DFT results

Within MACE-MPA-0 (machine-learned potential), Nb8Ru3Zn [P4/mmm] is found to have a wavenumber of the lowest-lying optical phonon at the Brillouin zone centre (negative if imaginary) of 33.67 cm-1. F<sub>2</sub>STh [Pmmn, No. 59] was studied in HSE06, where its average electron effective mass equals 1.49 m_0. CuH<sub>3</sub>K [I4/mmm, No. 139] was studied in r²SCAN (remark: doubtful), where its average electron effective mass equals 0.30 m_0. Within LDA, alpha-CF<sub>4</sub> (at a pressure of 1 GPa) is found to have a V/N of 10.4 Å3/atom. Experiment gives CF4 (C2/c) at ambient pressure a volume of 13.28 Å³/atom (diffraction). Au<sub>2</sub>GaPtSc<sub>4</sub> [R-3m, No. 166] was studied in r²SCAN, where its density equals 9.235 g/cc, its average nearest-neighbor distance ⟨d<sub>NN</sub>⟩ equals 2.840 angstrom, its lattice parameter a equals 4.741 angstrom, its unit cell dimension c equals 23.24 angstrom and its mean bond length between the Au site and its 14 nearest neighbours equals 3.103 angstrom. C<sub>18</sub>H<sub>24</sub>N<sub>2</sub>O<sub>4</sub> [P-1, No. 2] (at a pressure of 2 GPa) was studied in r2SCAN0, where its theoretical E<sub>gap</sub> equals 2.38 eV. Within LDA, C<sub>6</sub>H<sub>11</sub>Cl<sub>3</sub>O<sub>2</sub> [P2<sub>1</sub>/c, No. 14] is found to have a theoretical E<sub>gap</sub> of 5.27 eV. Al<sub>5</sub>As<sub>7</sub>In<sub>3</sub>P [Pm, No. 6] was studied in LDA, where its orientationally averaged effective hole mass (harmonic average) equals 0.157 m_0. Within PET-OMat-S (machine-learned potential), AgCo<sub>2</sub>Cu<sub>2</sub> [I4mm, No. 107] is found to have a ΔH<sub>f</sub> of 0.15 eV/atom. Within HSE06, BaO<sub>3</sub>Ru [P2<sub>1</sub>/m, No. 11] is found to have a bulk modulus of 131 GPa. C<sub>16</sub>H<sub>10</sub>ZnN<sub>4</sub>S<sub>4</sub> [C2, No. 5] was studied in LDA, where its orientationally averaged effective hole mass (harmonic average) equals 4.112 m_0. PbZrSe3 [Pnma] was studied in r²SCAN, where its average electron effective mass equals 0.74 m_0.